Calculated properties

ordered In₀.₈Ga₀.₂N (I-4, tetragonal) was studied in DFT-PBEsol, where its bulk modulus equals 144 GPa.
Within MACE-MPA-0 (machine-learned potential), RuCuZn₂ (P4₂/mmc, tetragonal) is found to have a bulk modulus of 142 GPa.
Within DFT-HSE06, Sc₂AuAl (P4/mmm, tetragonal) (cell parameters taken from Sc₂AuIn) is found to have a bulk modulus of 67 GPa.
Within DFT-PBEsol, SrAu2Ga2 (P4/nmm) is found to have a bulk modulus of 80 GPa.
ordered Sn₀.₅Ge₀.₅O₂ (I-4m2, tetragonal) was studied in DFT-r2SCAN, where its bulk modulus equals 179 GPa.
MnFe3 (P63/mmc) was studied in MEAM (force field), where its bulk modulus equals 160 GPa.
Within DFT-PBEsol, LiSnNO (Pmmn, orthorhombic) (cell parameters taken from LiTiNO) is found to have a bulk modulus of 239 GPa.
Within MACE-MPA-0 (machine-learned potential), Sr2LaTaO6 (C2/m) is found to have a bulk modulus of 121 GPa.
In the lab, YCu (Pm-3m) shows a bulk modulus of 70.5 GPa (single crystal, from single-crystal elastic constants). YCu (Cmcm, orthorhombic) was studied in DFT-r2SCAN, where its bulk modulus equals 70 GPa.
Within DFT-r2SCAN, LaGdNi4Ga2 (P-6m2) is found to have a bulk modulus of 94 GPa.
Within SevenNet-0 (machine-learned potential), NaMnAsO₄ (I-4, tetragonal) is found to have a bulk modulus of 35 GPa.
Within PET-OMat-S+D3(BJ) (machine-learned potential), Cd₅Mg₂S₆Se (R3m, rhombohedral) is found to have a bulk modulus of 57 GPa.
TaV₂Cr₄Mo (Pmmm, orthorhombic) was studied in DFT-r2SCAN, where its bulk modulus equals 239 GPa.
RbMgLiTe₂ (I-4m2, tetragonal) was studied in DFT-PBEsol, where its bulk modulus equals 20 GPa.
Within MACE-MPA-0 (machine-learned potential), NiLi8 (I4/mmm) is found to have a bulk modulus of 23 GPa.
Within MACE-MPA-0 (machine-learned potential), Pd9AlSn2 (P4/mmm) is found to have a bulk modulus of 147 GPa.
Within PET-MAD-S 1.6 (machine-learned potential), SrCuSeF (P4/nmm, tetragonal) is found to have a bulk modulus of 66 GPa.
Within MACE-MPA-0 (machine-learned potential), Ba4TeSI2 (P-1) is found to have a bulk modulus of 28 GPa.
AuLi2 (Immm) was studied in PET-OMat-S (machine-learned potential), where its bulk modulus equals 44 GPa.
Within DFT-r2SCAN, MgCuGaTe3 (Cm) is found to have a bulk modulus of 47 GPa.
CdGaAlSe₃Te (P1, triclinic) was studied in PET-MAD-S 1.6 (machine-learned potential), where its bulk modulus equals 35 GPa.
Within vdW-DF3-opt2, LiCuSe (P63/mmc) is found to have a bulk modulus of 51 GPa.
Within DFT-r2SCAN, TaTi₄W₅ (P4/mmm, tetragonal) is found to have a bulk modulus of 209 GPa.
Within PET-OMat-S (machine-learned potential), TiMo₂ (P6₃/mmc, hexagonal) is found to have a bulk modulus of 190 GPa.
Within SevenNet-0 (machine-learned potential), Cs₂BiF₆ (Fm-3m, cubic) is found to have a bulk modulus of 9 GPa.
Within PET-OMat-S (machine-learned potential), ordered InAs₀.₂₅Sb₀.₇₅ (I222, orthorhombic) is found to have a bulk modulus of 49 GPa.
Li3BiO4 (I-43m) was studied in DFT-PBEsol, where its bulk modulus equals 86 GPa.
InBPSb (P3m1) was studied in SevenNet-0 (machine-learned potential), where its bulk modulus equals 61 GPa.
Within DFT-r2SCAN, Mg₄IrAuIn₂ (P-6m2, hexagonal) is found to have a bulk modulus of 82 GPa.
Within CHGNet 0.3.0 (machine-learned potential), Ba3NiNb2O9 (P-3m1) is found to have a bulk modulus of 122 GPa.
AuBiTe (C2/c, monoclinic) was studied in PET-OMAD-S (machine-learned potential) (remark: doubtful: it relaxed to a cell whose proportions differ from the given one's by over 8%), where its bulk modulus equals 38 GPa.
Hf₃TaSn₂ (P-3m1, trigonal) (cell parameters taken from Ti₃TaSn₂) was studied in PET-OMAD-S (machine-learned potential), where its bulk modulus equals 220 GPa.